- tetragonal PtFe2MnB2 in I4_1md: r²SCAN net spin moment 0.00 μB per atom
- tetragonal V3O4 in I4_1/amd: HSE06 HSE06 mean altermagnetic band splitting 0.048 eV
- orthorhombic Ni5TiGe in Immm: r²SCAN net spin moment 0.00 μB per atom
- rhombohedral NiLa3O4 in R-3m: r²SCAN calculated E_g (direct) 0.48 eV
- rhombohedral OsFe2YB2 in R-3m: r²SCAN calculated E_gap 0.00 eV
- triclinic Hf2Cu2O5 in P-1: r²SCAN volume per atom 11.8 Å³/atom
- tetragonal Cu2CeO4 in I4_1/a: r2SCAN+U site magnetic moment (max.) 0.62 μB, magnetization 0.00 T, E(lowest non-FM order) − E(FM) -10.4 meV per magnetic atom
- rhombohedral Fe9Si(10-10) surface in R-3m: r²SCAN surface energy γ 2.56 J/m^2
- trigonal SnHfCo2O6 in P-3m1: r2SCAN+U+rVV10 enthalpy of formation -2.03 eV per atom
- monoclinic tungsten trioxide in P2_1/c, without spin polarization: r2SCAN+rVV10 enthalpy of formation -2.33 eV per atom; vs experiment: WO3 (P21/c): formation enthalpy = -842.9 kJ/mol
- orthorhombic VOF (vanadium(III) oxyfluoride) in Pna2_1: r2SCAN+U site magnetic moment (max.) 1.52 μB, magnetization 0.72 T, E(lowest non-FM order) − E(FM) 15.3 meV per magnetic atom
- orthorhombic VAl2O4 in Pmmn: r2SCAN+U calculated density 4.18 g/cm3, energy above the convex hull of competing phases 41 meV atom⁻¹